Simulation summary

At the r2SCAN0 level, Mo4SSe3Te4 (Pm, #6) shows a calculated maximum gap around the Fermi energy of 1.606 eV and a calculated HOMO-LUMO gap of 1.606 eV. When SiO2 (P3121) is measured, the band gap is 9.0 eV (quartz, approximate). At the HSE06@PBE level, α-quartz silica shows a calculated maximum gap around the Fermi energy of 7.535 eV and a calculated HOMO-LUMO gap of 7.535 eV. At the HSEsol level, ordered Ga0.5Al0.5As (P3m1, #156) shows a calculated maximum gap around the Fermi energy of 1.591 eV and a calculated HOMO-LUMO gap of 1.591 eV. According to mBJ, KH2PO3S (Cm, #8) has a calculated maximum gap around the Fermi energy of 7.130 eV and a calculated HOMO-LUMO gap of 7.130 eV. At the r2SCAN+rVV10 level, the neutral boron vacancy (next to 3 N) in B6PN5 (P31m, #157) (36-atom cell) shows a calculated maximum gap around the Fermi energy of 1.956 eV and a calculated HOMO-LUMO gap of 0.595 eV. According to hybrid DFT (HSE06), InGa3Se3S (P3m1, #156) has a calculated maximum gap around the Fermi energy of 1.617 eV and a calculated HOMO-LUMO gap of 1.617 eV. Experiment gives Mg0.25Zn0.75O (alloy, P63mc) a band gap of 3.83 eV (film, optical absorption). At the hybrid DFT (HSE06) level, an indium-for-zinc substitution (site 2 of 3) in ordered Mg0.25Zn0.75O (P3m1, #156) (16.7% In) shows a calculated maximum gap around the Fermi energy of 0.574 eV and a calculated HOMO-LUMO gap of 0.000 eV. At the PBE0@PBE level, Zn6S5Se (P1) shows a calculated maximum gap around the Fermi energy of 3.625 eV and a calculated HOMO-LUMO gap of 3.625 eV. According to PBE+U, Al substituting for Ti (site 1 of 2) in HfZrTi2O8 (Cm) (1 in 6) has a calculated maximum gap around the Fermi energy of 2.918 eV and a calculated HOMO-LUMO gap of 0.083 eV. Experiment gives AlN (F-43m) a band gap of 5.34 eV (zincblende). According to DFT (LDA), zinc-blende aluminum nitride has a calculated maximum gap around the Fermi energy of 3.257 eV and a calculated HOMO-LUMO gap of 3.257 eV. At the revPBE+D3(BJ) level, a nitrogen-for-oxygen substitution (site 1 of 3) in ZnSe2O5 (zinc diselenite) (Pbcn, #60) (1 in 20) shows a calculated maximum gap around the Fermi energy of 2.494 eV and a calculated HOMO-LUMO gap of 0.158 eV. Experimentally, Mg0.5Zn0.5O (alloy) has a band gap of 4.5 eV (film). At the DFT (PBEsol) level, a gold-for-zinc substitution in ordered Mg0.5Zn0.5O (R-3m, #166) (1 in 7) shows a calculated maximum gap around the Fermi energy of 0.398 eV and a calculated HOMO-LUMO gap of 0.279 eV. At the HSE06@PBE level, neutral antisite arsenic on the boron sublattice in GaBAs2 (R3m, #160) (28-atom cell) shows a calculated maximum gap around the Fermi energy of 1.053 eV and a calculated HOMO-LUMO gap of 1.053 eV. As measured, undoped SbSeI (Pnma) has a band gap of 1.66 eV (indirect). At the PBE+D3(BJ) level, a tellurium-for-iodine substitution in SbSeI (antimony selenoiodide) (Pnma, #62) (12.5% Te) shows a calculated maximum gap around the Fermi energy of 0.840 eV and a calculated HOMO-LUMO gap of 0.026 eV. When Al0.5In0.5P (alloy, F-43m) is measured, the smallest direct gap is 2.61 eV (film, 6e+17 carriers per cm³, p-type cladding layer in laser structure, photoreflectance). According to HSEsol, Si substituting for P (next to 1 Al and 3 In) in InAlP2 (P3m1) (1 in 18) has a calculated maximum gap around the Fermi energy of 1.364 eV, a calculated HOMO-LUMO gap of 0.082 eV, a net spin magnetic moment per cell of 1 μB and a maximum local spin moment of 0.116 μB. At the hybrid DFT (HSE06) level, HfSnS2Se2 (P3m1, #156) shows a calculated maximum gap around the Fermi energy of 1.432 eV and a calculated HOMO-LUMO gap of 1.432 eV. At the DFT (PBE) level, a silicon-for-aluminum substitution in a sheet of AlCl3 (aluminum chloride) (1 in 8) shows a calculated maximum gap around the Fermi energy of 2.650 eV and a calculated HOMO-LUMO gap of 0.393 eV. At the hybrid DFT (HSE06) level, a neutral C vacancy in Ge5C3 (P-43m) (32-atom cell) shows a calculated maximum gap around the Fermi energy of 0.579 eV and a calculated HOMO-LUMO gap of 0.579 eV. Experimentally, undoped AlAs (F-43m) has a band gap of 2.15 eV (300 K). According to PBE+D3(BJ), a neutral Al vacancy in zinc-blende AlAs (F-43m) (32-atom cell) (remark: doubtful: the moment doesn't fit the electron count, so bands are partly filled on this k-mesh) has a calculated maximum gap around the Fermi energy of 1.134 eV and a calculated HOMO-LUMO gap of 0.000 eV. According to DFT (PBEsol), neutral antisite tin on the germanium sublattice in ordered Ge0.5Sn0.5O2 (Pmn21, #31) (24-atom cell) has a calculated maximum gap around the Fermi energy of 1.282 eV and a calculated HOMO-LUMO gap of 1.282 eV. At the HSEsol level, the neutral copper interstitial in Ce2SnSiO8 (I-4m2, #119) (36-atom cell) shows a calculated maximum gap around the Fermi energy of 1.451 eV, a calculated HOMO-LUMO gap of 0.000 eV, a net spin magnetic moment per cell of 1 μB and a maximum local spin moment of 0.479 μB. At the DFT (LDA) level, 3C-germanium carbide shows a calculated maximum gap around the Fermi energy of 1.593 eV and a calculated HOMO-LUMO gap of 1.593 eV. At the DFT (PBEsol) level, a neutral O vacancy (site 2 of 4) in CaZrTa2O8 (C2) (24-atom cell) (remark: doubtful) shows a calculated maximum gap around the Fermi energy of 2.378 eV. Experiment gives undoped CuGaO2 (Pna21) a band gap of 1.47 eV (powder, diffuse reflectance absorption edge). According to DFT (r2SCAN), the neutral oxygen vacancy (site 1 of 2) in wurtzite-derived beta-copper gallium oxide (32-atom cell) has a calculated maximum gap around the Fermi energy of 0.769 eV and a calculated HOMO-LUMO gap of 0.769 eV. When CdBiO2Br (alloy, I4/mmm) is measured, the band gap is 2.76 eV (nanostructure, diffuse reflectance). According to DFT (r2SCAN), CdBiO2Br (P21/m, #11) has a calculated maximum gap around the Fermi energy of 3.064 eV and a calculated HOMO-LUMO gap of 3.064 eV. According to HSE06@PBE, a tellurium-for-selenium substitution in HfSn2S5Se (P3m1, #156) (1 in 4) has a calculated maximum gap around the Fermi energy of 0.908 eV and a calculated HOMO-LUMO gap of 0.908 eV. In experiments on BaCu2Se2 (Pnma), the optical gap is 1.8 eV (roughly, at room temperature, by optical transmission and diffuse reflectance, on a polycrystal). At the DFT (PBEsol) level, neutral antisite copper on the selenium sublattice in BaCu2Se2 (I4/mmm, #139) (25-atom cell) shows a calculated maximum gap around the Fermi energy of 0.839 eV and a calculated HOMO-LUMO gap of 0.000 eV. As measured, undoped W0.5Mo0.5S2 (alloy, P63/mmc) has a band gap of 1.4 eV (photoluminescence at ambient conditions). According to r2SCAN+D3(BJ), a tantalum-for-tungsten substitution in ordered W0.5Mo0.5S2 (P-6m2, #187) (1 in 4) (remark: doubtful) has a calculated maximum gap around the Fermi energy of 0.383 eV. In experiments on Pb0.5Sr0.5TiO3 (alloy), the optical gap is 3.55 eV (film). According to DFT (PBEsol), a chlorine-for-oxygen substitution (4-fold site) in SrPbTi2O6 (P4mm, #99) (8.33% Cl) (remark: doubtful: the moment doesn't fit the electron count, so bands are partly filled on this k-mesh) has a calculated maximum gap around the Fermi energy of 1.658 eV and a calculated HOMO-LUMO gap of 0.000 eV. At the DFT (PBE) level, a lead-for-indium substitution (next to 1 S and 3 Se) in a sheet of In2SSe2 (25% Pb) shows a calculated maximum gap around the Fermi energy of 0.235 eV and a calculated HOMO-LUMO gap of 0.000 eV. In experiments on undoped Li2O (Fm-3m), the band gap is 8.0 eV. At the PBEsol+D3(BJ) level, the neutral oxygen vacancy in Li2O (lithium oxide) (Fm-3m, #225) (48-atom cell) shows a calculated maximum gap around the Fermi energy of 2.651 eV and a calculated HOMO-LUMO gap of 2.229 eV. At the HSE06@PBE level, neutral interstitial selenium in CdZn3S2Se2 (Cm, #8) (under +2.4% of biaxial strain in the (11-20) plane (on the ordered crystal's own axes), 32-atom cell) shows a calculated maximum gap around the Fermi energy of 1.898 eV and a calculated HOMO-LUMO gap of 1.898 eV.